DFT results

PBE+U predicts that GdCrBi3 (Pbcm) has a volume of 27.3 Å³ per atom.
LAK gives Al3N2As (P3m1) a volume of 14.0 Å³ per atom.
PET-MAD-S 1.6 (machine-learned potential) predicts that SrLa (R-3m) has a volume of 42.5 Å³ per atom.
PET-OMat-S (machine-learned potential) gives MgCd2Zn2S5 (R3m) (at 4 GPa) a volume of 21.7 Å³ per atom.
DFT-PBEsol gives ordered CdS0.5Se0.25Te0.25 (Cm) ((001) plane strained biaxially by -1%) a volume of 27.4 Å³ per atom.
MEAM (force field) gives MnFe5Co (Cm) a volume of 11.7 Å³ per atom.
In the lab, unstrained InAs (F-43m) shows a volume of 27.79 Å³/atom (diffraction). DFT-PBE predicts that InAs (under uniaxial strain of +0.75% in the [111] direction) has a volume of 29.7 Å³ per atom.
DFT-PBEsol gives NaTiNBr (R3m) a volume of 15.8 Å³ per atom.
MACE-MPA-0 (machine-learned potential) gives ordered Sr0.5Ca0.5Al2Si2 (P2/m) ((001) plane strained biaxially by -2%) a volume of 21.3 Å³ per atom.
Measurements on Ni6BSi2 (P-62m) find a volume of 10.38 Å³/atom (diffraction). PW91 predicts that Ni6BSi2 (P-62m) has a volume of 10.4 Å³ per atom.
rigid-ion Morse (force field) gives SnSi3O8 (C2) (-1.5% uniaxial strain along [010]) a volume of 14.6 Å³ per atom.
MACE-MPA-0 (machine-learned potential) predicts that Ni2InSb (P21) (at 4 GPa) has a volume of 16.1 Å³ per atom.
SevenNet-0 (machine-learned potential) gives Ta3Hf2ZrSb2 (Pm) a volume of 20.0 Å³ per atom.
DFT-PBE gives InAl2 (P-3m1) a volume of 20.4 Å³ per atom.
MACE-MPA-0 (machine-learned potential) gives SrAl2PbO6 (P4/mmm) a volume of 11.3 Å³ per atom.
SevenNet-l3i5 (machine-learned potential) gives PbCdSSe (P4/mmm) a volume of 25.6 Å³ per atom.
rev-vdW-DF2 predicts that WTaTe4 (P-6m2) has a volume of 26.2 Å³ per atom.
PET-OMat-S (machine-learned potential) predicts that NbV (Pm-3m) has a volume of 16.0 Å³ per atom.
DFT-PBE predicts that TiMg (R-3m) has a volume of 19.3 Å³ per atom.
DFT (LDA) gives AuInSTe (R3m) a volume of 26.9 Å³ per atom.
DFT-PBEsol predicts that Ga2AlN3 (P3m1) (under 4 GPa pressure) has a volume of 10.8 Å³ per atom.
DFT-PBEsol gives ordered Mg0.5Zn0.5O (P3m1) (P3m1 ordered phase, 50% dissimilar pairs) a volume of 11.8 Å³ per atom.
DFT-PBE predicts that CoAl3 (P4/mmm) has a volume of 14.2 Å³ per atom.
RPBE gives SrAl2Ge2 (P-3m1) a volume of 24.4 Å³ per atom.
PET-OMat-S+D3(BJ) (machine-learned potential) gives ordered InP0.2As0.8 (I-4m2) ((001) plane strained biaxially by +4.5%) a volume of 28.9 Å³ per atom.
DFT-PBE predicts that SiGeO4 (Cmmm) has a volume of 8.9 Å³ per atom.
Experimentally, SnSb (Fm-3m) has a volume of 28.79 Å³/atom (diffraction). PET-MAD-S 1.6 (machine-learned potential) predicts that rock-salt SnSb (Fm-3m) has a volume of 28.7 Å³ per atom.
SevenNet-l3i5 (machine-learned potential) gives ordered GaP0.8As0.2 (Imm2) a volume of 21.3 Å³ per atom.
MACE-MPA-0 (machine-learned potential) gives Fe3Co3Si2 (R3m) ((0001) plane strained biaxially by -0.5%) a volume of 11.0 Å³ per atom.
Measurements on unstrained SnCu (P63/mmc) find a volume of 19.33 Å³/atom (diffraction). DFT (LDA) gives NiAs-type SnCu (under uniaxial strain of +0.5% in the [0001] direction) a volume of 18.0 Å³ per atom.
DFT-PBEsol predicts that Au3In2Sn (C2/m) has a volume of 20.8 Å³ per atom.
PET-OMAD-S (machine-learned potential) predicts that TaNb2WO8 (Cmm2) has a volume of 11.6 Å³ per atom.